First-principles data

Hf2Au (I4/mmm) was studied in BEEF-vdW, with its ensemble's spread, where its ΔE$_f$ equals -0.40 eV/atom.
Within G₀W₀@r2SCAN, perovskite LaO$_3$Rh (at the r2SCAN geometry) is found to have a calculated smallest direct gap of 1.62 eV. When it is measured, the band gap is 1.6 eV (perovskite, approximate value).
beta-BH$_4$Na (P4$_2$/nmc) was studied in r2SCAN+rVV10, where its incompressibility equals 24 GPa. In experiments on it, the bulk modulus is 22.2 GPa (tetragonal).
cubic double perovskite Ba$_2$MgO$_6$W was studied in HSEsol (remark: the highest of several), where its zone-centre longitudinal optic mode frequency equals 732 cm⁻¹.
Within r2SCAN+rVV10, CeWO4Cl (Pc) is found to have a ΔE$_f$ of -2.88 eV/atom.
Within r2SCAN0, kesterite-type Cu$_2$S$_4$SnZn is found to have an a-axis length of 5.424 Å and a c-axis lattice parameter of 10.810 Å. As measured, Cu2S4SnZn (I-4) has a = 5.43, c = 10.845 Å (kesterite, 300 K).
skutterudite RhSb$_3$ was studied in PBE+D3, where its a-axis length equals 9.266 Å. Experiment gives it a = 9.229 Å (skutterudite, 300 K, powder XRD Rietveld).
L10 FePt was studied in MS2, where its a-axis length equals 2.721 Å and its c-axis lattice parameter equals 3.653 Å. When it is measured, a = 2.722, c = 3.7 Å.
Within OFR2, AlH3 (R-3c) is found to have a ΔE$_f$ of -0.06 eV/atom. As measured, it has a formation enthalpy of -11 kJ/mol.
Within MS2, Cs$_2$P$_2$Se$_6$Sn (P2$_1$/c) is found to have a cell volume per atom of 34.6 Å^3/atom. As measured, it has a volume of 32.97 Å³/atom (293 K, diffraction).
Within HSE06+D3, CaPtO3 (Cmcm) is found to have an elastic stiffness c33 of 371 GPa, an elastic stiffness c44 of 79.3 GPa and an elastic stiffness c66 of 106 GPa.
Within DFT (LDA), perovskite CoF$_3$K (Pm-3m) (remark: without LO-TO splitting) is found to have a highest phonon wavenumber at q = 0 (without LO–TO splitting) of 486 cm⁻¹. Experiment gives CoF3K (Pm-3m) a highest zone-centre phonon of 423 cm⁻¹ (at room temperature, by infrared reflectivity, on a single crystal).
CsCl-type AlNi was studied in r2SCAN+rVV10, where its incompressibility equals 181 GPa. When it is measured, the bulk modulus is 158 GPa.
Within B3LYP, NaCl-type BaTe (using the r2SCAN-rVV10 relaxed structure) is found to have a calculated energy gap of 2.81 eV.
Within LAK, S$_3$SnTl$_2$ (C2/m) is found to have a ΔE$_f$ of -0.56 eV/atom.
Within hybrid DFT (HSE06), Heusler Ru$_2$SnTi is found to have a cell volume per atom of 15.1 Å^3/atom.